We ran WC on gamma-magnesium orthogermanate (7.5 GPa) and found that its cell volume per atom is 9.9 Å³ per atom. In the lab, Mg2GeO4 (Fd-3m) at ambient pressure shows a volume of 10.01 Å³/atom (diffraction).